Simulation summary

crystal	space group	case	expt.	functional	remark	result
Rb2LiSbI6	#225	-	-	r²SCAN	-	heat of formation -1.24 eV/atom
Si5GeN8	Pm	-3% uniaxial strain along [100]	-	PBEsol	-	strain energy 8.657 meV atom⁻¹; σ (uniaxial, tension positive) -7.812 GPa
Y2Ge2Te5	#164	-	-	r2SCAN+SOC	-	hole effective mass (harmonic mean over directions) 0.417 m_e
SnReS2Se2	P3m1	-	-	PBE+D3(BJ)	-	volume 20.8 Å³/atom
MoZrN2	#123	constrained to the HfZrN2 lattice	-	PW91	-	calculated Eg 0.00 eV
YTaO4	#115	-	-	LDA	doubtful	conduction-band effective mass 0.63 m_e
CsCl-type MgSc	-	-	-	MS2	-	calculated Eg 0.00 eV
ordered Hg0.25Cd0.75S0.75Se0.25	#156	-	-	PET-OMat-S (machine-learned potential)	-	lowest Γ-point phonon frequency excluding acoustic modes (imaginary reported as negative) 25.67 1/cm
rock salt CuBr	-	-	CuBr (F-43m): volume = 23.03 Å³/atom (diffraction)	PET-MAD-S 1.6 (machine-learned potential)	-	volume 19.0 Å³/atom
MoSSe	#187	-0.8% isotropic strain within the (0001) plane	MoSSe (P3m1): highest zone-centre phonon = 442 cm⁻¹ (film, 1 layer, 10 K, Raman)	PBE+D3(BJ)	without LO-TO splitting	highest optical phonon frequency at Γ 459 1/cm
HfTiVN3	#107	+2.4% isotropic strain within the (001) plane	-	PBEsol	-	volume 10.3 Å³/atom
CuInTe2	#160	-0.8% isotropic strain within the (0001) plane	unstrained CuInTe2 (chalcopyrite, I-42d): density = 6.1 g/cm³	PBEsol	-	lattice constant a 4.312 Å; c 21.62 Å; D_calc 6.204 g/cc; average nearest-neighbor distance 2.606 Å; minimum first-shell distance around Te 2.535 Å; maximum first-shell bond length around tellurium 2.843 Å